Q: What does HSE06 give for LaLuCu2O5 [Cm] (+3.6% uniaxial strain along [010])?
A: The computed band gap is 0.00 eV.

Q: What does PBEsol give for MnSn2TaO8 [Immm]?
A: The formation energy is -2.01 eV/atom.

Q: What does PBEsol give for MoMnAs [P4/nmm] (+1.5% uniaxial strain along [100])?
A: The density of states within about 0.4 eV of the Fermi level is 0.731 states/eV per atom, the largest spin moment on one atom is 2.879 μB, the energy relative to the unstrained cell is 0.444 meV/atom and the uniaxial stress, positive in tension is 0.691 GPa.

Q: What does PET-OMat-S (machine-learned potential) give for FeNi5Au2N2 [I4/mmm]?
A: The formation energy is -0.06 eV/atom.

Q: What does rMGGAC give for Ga2Al4P3Sb3 [P-4m2] (-2.4% biaxial strain in the (001) plane)?
A: The mean electron effective mass is 0.29 m_e.

Q: What does r2SCAN give for GaBiS2 [R-3m]?
A: The volume is 23.8 Å³/atom.

Q: What does r2SCAN give for Mg3MoN3 [Cmcm] (-0.8% biaxial strain in the (001) plane)?
A: The density of states within about 0.4 eV of the Fermi level is 0.081 states/eV per atom, the energy relative to the unstrained cell is 1.580 meV/atom and the mean in-plane stress, positive in tension is -2.619 GPa.

Q: What does PBEsol give for Cd3Be2S3Te2 [I-4m2] (remark: without LO-TO splitting)?
A: The highest zone-center phonon frequency is 489 cm-1.

Q: What does LDA give for MnIrO4 [Pmc2_1] (remark: doubtful: it includes the strain energy of another functional's geometry)?
A: The formation energy is -1.28 eV/atom.

Task: estimate the SevenNet-l3i5 (machine-learned potential) result for Sr4Sb2Se [I4/mmm] (remark: without LO-TO splitting).
Answer: highest zone-center phonon frequency 236 cm-1

Q: What does BEEF-vdW give for CO [Pnma]?
A: The mean electron effective mass is 1.69 m_e.

Task: estimate the r2SCAN result for Au4In3Sb3 [P3m1].
Answer: volume 24.2 Å³/atom

Task: estimate the SevenNet-0 (machine-learned potential) result for Ca2IrO4 [P4/mmm].
Answer: volume 14.4 Å³/atom
In experiments on Ca2IrO4 (P-62m), the volume is 11.70 Å³/atom (diffraction).

Task: estimate the MACE-MPA-0 (machine-learned potential) result for ZrRuFeGe [F-43m].
Answer: volume 14.8 Å³/atom

Q: What does SevenNet-l3i5+D3(BJ) (machine-learned potential) give for Cd3Bi2S2Cl8 [C2/m]?
A: The shear modulus (Hill average) is 10.44 GPa, the Young's modulus (Hill average) is 28.22 GPa, the Poisson's ratio (Hill average) is 0.351, the longitudinal speed of sound in a polycrystal is 3.130 km/s, the transverse speed of sound in a polycrystal is 1.498 km/s and the elastic Debye temperature is 168.8 K.

Task: estimate the WC result for YNiLi [Pmma] (on the lattice of YNiCu).
Answer: density of states within about 0.2 eV of the Fermi level 0.683 states/eV per atom

Q: What does HSE12 give for Co2Ga2Sn [P-3m1]?
A: The computed band gap is 0.00 eV.

Q: What does LDA give for Na2TeO4 [Cmcm] (remark: doubtful: it includes the strain energy of another functional's geometry)?
A: The formation energy is -1.56 eV/atom.
Measurements on Na2TeO4 (phase not stated) find a formation enthalpy of -313 kcal/mol, or -1.94 eV/atom (298 K).

Task: estimate the r2SCAN result for ZnTe [P6_422] (-3% biaxial strain in the (10-10) plane, other dimensions held).
Answer: computed band gap 1.10 eV
When unstrained ZnTe (cubic, F-43m) is measured, the band gap is 2.26 eV (300 K).

Task: estimate the HSE06 result for Mg2CuAu3Zn10 [Cm] (remark: doubtful: it includes the strain energy of another functional's geometry).
Answer: formation energy -0.17 eV/atom

Q: What does PET-MAD-S 1.6+D3(BJ) (machine-learned potential) give for PbCl2-type CdF2?
A: The shear modulus (Hill average) is 29.76 GPa, the Young's modulus (Hill average) is 81.05 GPa, the Poisson's ratio (Hill average) is 0.362, the longitudinal speed of sound in a polycrystal is 4.419 km/s, the transverse speed of sound in a polycrystal is 2.057 km/s and the elastic Debye temperature is 302.6 K.
In the lab, CdF2 (fluorite, Fm-3m) shows a shear modulus of 33.01 GPa (295 K, Hill average of single-crystal constants, ultrasonic pulse), a Poisson's ratio of 0.36 (295 K, Hill average of single-crystal constants, ultrasonic pulse), a longitudinal speed of sound of 4.838 km/s (295 K, Hill average of single-crystal constants, ultrasonic pulse), a transverse speed of sound of 2.274 km/s (295 K, Hill average of single-crystal constants, ultrasonic pulse) and a Debye temperature of 321.9 K (295 K, from elastic constants, Hill average of single-crystal constants, ultrasonic pulse).

Q: What does LDA+U give for spinel Ni2GeO4 (+3% uniaxial strain along [110])?
A: The net magnetic moment is 0.57 μB/atom.

Task: estimate the SevenNet-0 (machine-learned potential) result for Y2AuPt3 [P4mm] (remark: without LO-TO splitting).
Answer: highest zone-center phonon frequency 166 cm-1

Q: What does PBEsol give for SrCaAu2Si2 [P-3m1]?
A: The formation energy is -0.66 eV/atom.

Task: estimate the MN12-SX result for LaYSi2O7 [C2] (C2 order with 100% unlike pairs).
Answer: computed band gap 6.05 eV

Task: estimate the r2SCAN result for Ga4NP2As [Pmm2].
Answer: volume 18.3 Å³/atom

Q: What does HSE06 give for Fe3Ir8 [C2/m]?
A: The net magnetic moment is 0.97 μB/atom.

Q: What does r²SCAN-L give for TiSnSSe3 [Cm] (+2% biaxial strain in the (100) plane)?
A: The density of states within about 0.2 eV of the Fermi level is 0.262 states/eV per atom.

Task: estimate the LDA+SOC result for Mo2WAl [P4/mmm].
Answer: computed band gap 0.00 eV

Q: What does CHGNet 0.3.0 (machine-learned potential) give for KMnVF6 [P312] (-2% biaxial strain in the (0001) plane)?
A: The energy relative to the unstrained cell is 2.110 meV/atom and the mean in-plane stress, positive in tension is -0.979 GPa.

Q: What does PBEsol give for Co4PdSi5 [P4/m]?
A: The volume is 11.1 Å³/atom.

Task: estimate the r2SCAN result for BaSnO3 [Pm-3m] (at 12 GPa).
Answer: lattice constant a 4.047 Å, density 7.616 g/cm³, mean distance to the nearest neighbour 2.191 Å and mean distance from the Sn site to its 6 nearest neighbours 2.024 Å
In experiments on BaSnO3 (Pm-3m) at ambient pressure, the density is 7.24 g/cm³. In experiments on BaSnO3 (cubic, Pm-3m) at ambient pressure, a = 4.117 Å.